First-principles data

Task: estimate the vdW-DF3-opt2 result for zinc-blende HgSe (space group F-43m).
Answer: isotropic modulus of rigidity 12.0 GPa, isotropic Young's modulus 33.1 GPa, isotropic Poisson's ratio 0.383, elastic stiffness constant C11 55.1 GPa, elastic stiffness constant C12 43.1 GPa and elastic stiffness constant C13 43.1 GPa
In the lab, HgSe (F-43m) shows a shear modulus of 14.8 GPa (isotropic average of measured elastic constants), a Poisson's ratio of 0.361 (isotropic average of measured elastic constants), a C11 of 62.2 GPa (ultrasonic wave velocities) and a C12 of 44 GPa (300 K).

Task: estimate the PBE0 result for sillenite Bi₁₂TiO₂₀.
Answer: isotropic modulus of rigidity 27.5 GPa, isotropic Young's modulus 70.9 GPa, isotropic Poisson's ratio 0.291, elastic stiffness constant C11 119 GPa, elastic stiffness constant C12 25.4 GPa and elastic stiffness constant C13 25.4 GPa
When it is measured, the C11 is 125 GPa (295 K) and the C12 is 26 GPa (295 K, piezoelectric resonance).

Q: What does BEEF-vdW give for Ti3SiC2 (space group P63/mmc)?
A: The isotropic modulus of rigidity is 141 GPa, the isotropic Young's modulus is 338 GPa, the isotropic Poisson's ratio is 0.197, the elastic stiffness constant C11 is 363 GPa, the elastic stiffness constant C12 is 88.1 GPa and the elastic stiffness constant C13 is 104 GPa.
In experiments on it, the shear modulus is 139 GPa, the Young's modulus is 339 GPa and the Poisson's ratio is 0.2 (polycrystal).

Task: estimate the vdW-DF-cx result for gamma titanium aluminide.
Answer: isotropic modulus of rigidity 71.6 GPa, isotropic Young's modulus 179 GPa, isotropic Poisson's ratio 0.250, elastic stiffness constant C11 210 GPa, elastic stiffness constant C12 60.7 GPa and elastic stiffness constant C13 89.7 GPa
Experiment gives TiAl (L1_0 (gamma), P4/mmm) a Young's modulus of 174.1 GPa (polycrystal, 298 K, single-phase, composition off-stoichiometric, electropolished, tensile test). Experiment gives TiAl (γ, P4/mmm) a shear modulus of 70.1 GPa and a Poisson's ratio of 0.238.

Q: What does DFT (PBE) give for karelianite (vanadium sesquioxide)?
A: The isotropic modulus of rigidity is 96.8 GPa, the isotropic Young's modulus is 251 GPa, the isotropic Poisson's ratio is 0.297, the elastic stiffness constant C11 is 298 GPa, the elastic stiffness constant C12 is 130 GPa and the elastic stiffness constant C13 is 168 GPa.
Experiment gives it a shear modulus of 81.2 GPa (α-Al2O3 type (trigonal), single crystal, 298 K, Hill average, ultrasonic pulse), a Poisson's ratio of 0.294 (α-Al2O3 type (trigonal), single crystal, 298 K, Hill average, ultrasonic pulse), a C11 of 265 GPa (high-temperature metallic phase, 298 K), a C12 of 71 GPa (trigonal, single crystal, 293 K, ultrasonic) and a C13 of 148 GPa (trigonal, single crystal, 293 K, ultrasonic).

Q: What does vdW-DF2 give for CaTiSiO5 (space group C2/c)?
A: The isotropic modulus of rigidity is 69.9 GPa, the isotropic Young's modulus is 176 GPa, the isotropic Poisson's ratio is 0.257, the elastic stiffness constant C11 is 180 GPa, the elastic stiffness constant C12 is 71.6 GPa and the elastic stiffness constant C13 is 59.6 GPa.

Task: estimate the MS2 result for parascandolaite (potassium magnesium fluoride).
Answer: isotropic modulus of rigidity 50.3 GPa, isotropic Young's modulus 124 GPa, isotropic Poisson's ratio 0.231, elastic stiffness constant C11 146 GPa, elastic stiffness constant C12 42.0 GPa and elastic stiffness constant C13 42.0 GPa
In experiments on it, the shear modulus is 48.9 GPa (298 K, ultrasonic pulse superposition), the Poisson's ratio is 0.233 (cubic perovskite, 293 K, Hill average of single-crystal elastic constants, ultrasonic pulse), the C11 is 138.5 GPa (298 K, ultrasonic pulse superposition) and the C12 is 44.1 GPa (298 K, ultrasonic pulse superposition).

Task: estimate the RPBE result for Ti2GaN (space group P63/mmc).
Answer: isotropic modulus of rigidity 105 GPa, isotropic Young's modulus 254 GPa, isotropic Poisson's ratio 0.214, elastic stiffness constant C11 284 GPa, elastic stiffness constant C12 70.8 GPa and elastic stiffness constant C13 89.9 GPa

Task: estimate the r2SCAN+D3 result for rock-salt YSb (space group Fm-3m).
Answer: isotropic modulus of rigidity 41.6 GPa, isotropic Young's modulus 103 GPa, isotropic Poisson's ratio 0.240, elastic stiffness constant C11 162 GPa, elastic stiffness constant C12 18.2 GPa and elastic stiffness constant C13 18.2 GPa

Task: estimate the r2SCAN meta-GGA result for B4C (space group Cm).
Answer: isotropic modulus of rigidity 212 GPa, isotropic Young's modulus 495 GPa and isotropic Poisson's ratio 0.165
As measured, B4C (R-3m) has a Young's modulus of 445 GPa (298 K, average of two sources) and a Poisson's ratio of 0.18 (ceramic, hot-pressed, 99.5% dense). As measured, B4C (phase not stated) has a shear modulus of 190 GPa (ceramic, 298 K, dense single-phase).

Q: What does r2SCAN+D3 give for half-Heusler zirconium nickel tin (space group F4̄3m, cubic)?
A: The isotropic modulus of rigidity is 83.8 GPa, the isotropic Young's modulus is 209 GPa, the isotropic Poisson's ratio is 0.245, the elastic stiffness constant C11 is 266 GPa, the elastic stiffness constant C12 is 71.1 GPa and the elastic stiffness constant C13 is 71.1 GPa.
In experiments on it, the shear modulus is 85 GPa (half-Heusler, isotropic polycrystal, printed as c44, RUS), the Young's modulus is 241.1 GPa (half-Heusler, polycrystal, hot-pressed, nanoindentation) and the Poisson's ratio is 0.249 (half-Heusler, polycrystal, hot-pressed).

Q: What does HSE06+D3 give for inverse spinel magnesium ferrite (space group Imma, orthorhombic) (remark: D3 may have made this false)?
A: The isotropic modulus of rigidity is 86.6 GPa, the isotropic Young's modulus is 226 GPa and the isotropic Poisson's ratio is 0.306.
Experimentally, MgFe2O4 (alloy, Fd-3m) has a shear modulus of 80.1 GPa (ultrasonics at 300 MPa).

Task: estimate the SCAN result for tetragonal thallium indium diselenide.
Answer: isotropic modulus of rigidity 13.9 GPa, isotropic Young's modulus 35.9 GPa, isotropic Poisson's ratio 0.292, elastic stiffness constant C11 43.4 GPa, elastic stiffness constant C12 18.0 GPa and elastic stiffness constant C13 15.8 GPa
Experimentally, it has a C11 of 42.11 GPa (single crystal, ultrasonic pulse-echo overlap), a C12 of 12.59 GPa (single crystal, ultrasonic pulse-echo overlap) and a C13 of 8.93 GPa (single crystal, ultrasonic pulse-echo overlap).

Q: What does r2SCAN+D3 give for rock-salt LaTe (space group Fm-3m)?
A: The isotropic modulus of rigidity is 24.1 GPa, the isotropic Young's modulus is 63.8 GPa, the isotropic Poisson's ratio is 0.325, the elastic stiffness constant C11 is 155 GPa, the elastic stiffness constant C12 is 13.6 GPa and the elastic stiffness constant C13 is 13.6 GPa.

Q: What does HSE06 hybrid DFT give for rutile manganese(II) fluoride?
A: The isotropic modulus of rigidity is 30.7 GPa, the isotropic Young's modulus is 82.7 GPa, the isotropic Poisson's ratio is 0.348, the elastic stiffness constant C11 is 104 GPa, the elastic stiffness constant C12 is 81.5 GPa and the elastic stiffness constant C13 is 72.5 GPa.
In the lab, it shows a shear modulus of 30.84 GPa (rutile, 298 K, Hill average from single-crystal elastic constants, resonance), a Poisson's ratio of 0.349 (rutile, 293 K, Hill average of single-crystal constants, pulse ultrasonic), a C11 of 102.4 GPa (rutile, single crystal, 300 K, ultrasonic velocity), a C12 of 79.7 GPa (295 K, average of earlier room-temperature measurements) and a C13 of 70.9 GPa (295 K, average of earlier room-temperature measurements).

Task: estimate the vdW-DF2 result for rock-salt PbSe (space group Fm-3m).
Answer: isotropic modulus of rigidity 23.8 GPa, isotropic Young's modulus 59.7 GPa, isotropic Poisson's ratio 0.253, elastic stiffness constant C11 96.1 GPa, elastic stiffness constant C12 12.4 GPa and elastic stiffness constant C13 12.4 GPa
Experiment gives it a shear modulus of 25.4 GPa, a Young's modulus of 65.2 GPa (300 K, from measured sound speeds, ultrasonic pulse-echo), a Poisson's ratio of 0.27 (polycrystal, PECS sintered), a C11 of 123.7 GPa (300 K) and a C12 of 19.3 GPa (300 K).